DFT results

| compound | space group | case | method | remark | result | measured |
|---|---|---|---|---|---|---|
| ilmenite-type ZnSnO3 | R-3 | +0.5% biaxial strain in the (0001) plane | PET-OMat-S (machine-learned potential) | - | energy difference ΔE with respect to the unstrained lattice 0.542 meV atom⁻¹; avg. in-plane stress (+ = tension) 1.524 GPa | - |
| PtPdTe2 | P-3m1, trigonal | +2.4% [1-100] uniaxial strain | GGA-PBE | - | volume 22.3 Å³ per atom | - |
| ZrHf2S2Se4 | - | freestanding sheet, uniaxial strain ε_yy = +0.75%, y in-plane and ⊥ shortest lattice vector | r²SCAN | - | wavenumber of the lowest-lying optical phonon at the Brillouin zone centre (negative if imaginary) 53.75 cm^-1 | - |
| Nb2Ti3HfN6 | P3m1, trigonal | - | MACE-MPA-0 (machine-learned potential) | - | Hill-averaged shear modulus G_H 130.7 GPa; VRH Young's modulus 338.7 GPa; second-order elastic constant C11 446.3 GPa; second-order elastic constant C12 171.1 GPa; second-order elastic constant C13 215.3 GPa; second-order elastic constant C33 394.7 GPa | - |
| Ni3Mn | Pm-3m, cubic | - | DFT-LDA | - | volume 10.3 Å³ per atom | volume 11.60 Å³/atom (diffraction) |
| Nb5HfC3N3 | Cm, monoclinic | - | PET-OMAD-S (machine-learned potential) | - | volume 11.0 Å³ per atom | - |
| VNbTaN3 | P-6, hexagonal | - | PET-MAD-S 1.6 (machine-learned potential) | - | formation energy -1.21 eV atom⁻¹ | - |
| ZrSiC2 | P63mc | +2.4% biaxial strain in the (0001) plane | PET-OMAD-S+D3(BJ) (machine-learned potential) | - | volume 13.4 Å³ per atom | - |
| SnAl3Pd4 | R3, rhombohedral | - | SCAN | - | computed band-gap energy 0.00 eV | - |
| B2NP | P3m1, trigonal | - | HSE | - | computed minimum direct energy gap 1.824 eV | - |
| W6Mo | Fmmm | +1.5% uniaxial strain along [010] | GGA-PBE | - | average DOS within approximately ±0.2 eV of the Fermi level 0.469 states/eV per atom | - |
| Ru3VZr2Si3 | Amm2, orthorhombic | - | GGA-PBEsol | - | volume 14.8 Å³ per atom | - |
| Mn2NaK3F8 | P-3m1, trigonal | - | PBE+U | - | magnetic moment 0.71 Bohr magnetons per atom | - |
| GeSi3C | R3m, rhombohedral | (0001) plane strained biaxially by +1.2% | MACE-MPA-0 (machine-learned potential) | - | volume 17.0 Å³ per atom | - |
| wurtzite CdS | P63mc | - | HSE06@PBE | - | computed band-gap energy 2.14 eV | band gap 2.42 eV (hexagonal) |
| inverse perovskite PbBa3O | - | - | GGA-PBEsol | - | formation energy -1.44 eV atom⁻¹ | - |
| NbZrO4 | P-4m2 | -0.5% biaxial strain in the (110) plane | GGA-PBE | - | lattice parameter a 3.590 Å; unit cell dimension c 5.151 Å; theoretical density 6.207 g cm⁻³; mean nearest-neighbor separation 2.060 Å; shortest O nearest-neighbour distance 2.045 Å; maximum distance from O to its first-shell neighbors 2.074 Å | - |
| Co4NbTa | P-3m1, trigonal | - | GGA-PBE | - | volume 12.7 Å³ per atom | - |
| AlNi3Pd3Fe | P-4m2, tetragonal | - | optB86b-vdW | doubtful: it includes the strain energy of another functional's geometry | formation energy -0.26 eV atom⁻¹ | - |
| Ni2Na2CS | P4mm, tetragonal | - | GGA-PBE | doubtful: it includes the strain energy of another functional's geometry | formation energy -0.04 eV atom⁻¹ | - |
| AlGaP2 | P3m1, trigonal | -1.6% [0001] uniaxial strain | PET-MAD-S 1.6 (machine-learned potential) | - | volume 20.2 Å³ per atom | - |
| TiHfPb2O6 | P4/mmm, tetragonal | - | GGA-PBE | - | lattice parameter a 4.090 Å; unit cell dimension c 8.083 Å; theoretical density 9.049 g cm⁻³; mean nearest-neighbor separation 2.160 Å | - |
| Ni3CoB2 | Fmm2, orthorhombic | - | optB86b-vdW | doubtful: it includes the strain energy of another functional's geometry | formation energy -0.28 eV atom⁻¹ | - |
| 2H-AuAlO2 | P63/mmc | +1% biaxial strain in the (0001) plane | GLLB-SC | - | computed band-gap energy 1.41 eV | - |
| HgNa4As2 | R-3m, rhombohedral | - | r²SCAN | without LO-TO splitting | maximum zone-center phonon frequency (no LO-TO splitting) 232 cm^-1 | - |
| Pb2NaRbCl6 | P4/mmm, tetragonal | - | HSE06+D3(BJ) | - | computed minimum direct energy gap 2.356 eV | - |
| InZr2C MAX phase | - | (0001) in-plane biaxial strain of +2%, no out-of-plane cell relaxation | rSCAN | doubtful: the average over energy may be far from the value at the Fermi level itself, and can even change the other way | average DOS within approximately ±0.2 eV of the Fermi level 0.272 states/eV per atom | - |
| ZrTaNb2N4 | Pmm2 | -2% biaxial strain in the (001) plane | PET-MAD-S 1.6 (machine-learned potential) | - | volume 10.6 Å³ per atom | - |
| InGaNSb | P3m1 | - | GGA-PBEsol | - | volume 21.4 Å³ per atom | - |
| MgCdSSe | R3m, rhombohedral | - | HSE | - | computed band-gap energy 2.86 eV | - |
| half-Heusler SnAuSc | - | - | MACE-MPA-0 (machine-learned potential) | - | formation energy -0.75 eV atom⁻¹ | - |
| CdI2-type iron(II) bromide | - | - | LDA (VWN) | - | average DOS within approximately ±0.2 eV of the Fermi level 1.019 states/eV per atom; average v_F 1.092 10⁵ m/s; near-E_F spin polarization -100 %; largest on-site spin moment 3.463 μB | ordered moment 4.4 μB (CdI2 type, for Fe, extrapolated to 0 K) |